Computed values

Task: estimate the SOGGA11 result for MgTiPtIr (F-43m, #216) (remark: doubtful: the cell is unstable against strain in DFT).
Answer: elastic constant C11 100.5 GPa, elastic constant C12 216.4 GPa and elastic constant C44 92.68 GPa

Task: estimate the SevenNet-0 (machine-learned potential) result for Y4Ga2Al (R-3m, #166).
Answer: formation energy -0.47 eV per atom

Q: What does SevenNet-0 (machine-learned potential) give for Mn3GaN (P4/mmm, #123) (remark: not the ground state)?
A: The volume is 10.8 Å³ per atom.
In experiments on Mn3GaN (Pm-3m), the volume is 11.85 Å³/atom (diffraction).

Q: What does HSE06+D3(BJ) give for Ta3Nb3S4 (Amm2, #38) (remark: doubtful: it relaxed to a cell whose proportions differ from the given one's by over 8%)?
A: The density of states within about 0.4 eV of the Fermi level is 0.410 states/eV per atom, the shear modulus (Hill average) is 105.2 GPa, the Young's modulus (Hill average) is 259.6 GPa, the highest zone-centre vibration of the computed cell is 388.7 cm⁻¹ and the Poisson's ratio (Hill average) is 0.234.

Q: What does r2SCAN+D4 give for Mg2Cd3Te5 (I-4m2, #119) (under uniaxial strain of +2.4% in the [100] direction)?
A: The lowest optical phonon at the zone centre (negative if imaginary) is 30.55 cm⁻¹, the mean electronic relative permittivity is 6.324 and the long-wavelength refractive index (mean over directions) is 2.515.

Task: estimate the SevenNet-0 (machine-learned potential) result for Nb2PdC (R-3m, #166) (remark: without LO-TO splitting).
Answer: highest zone-center phonon 589 cm⁻¹

Task: estimate the r2SCAN result for MgPb2S2Se (I4/mmm, #139).
Answer: electron effective mass 0.28 electron masses

Task: estimate the PBEsol result for Sn3Ge11 (R3m, #160).
Answer: elastic Debye temperature 290.4 K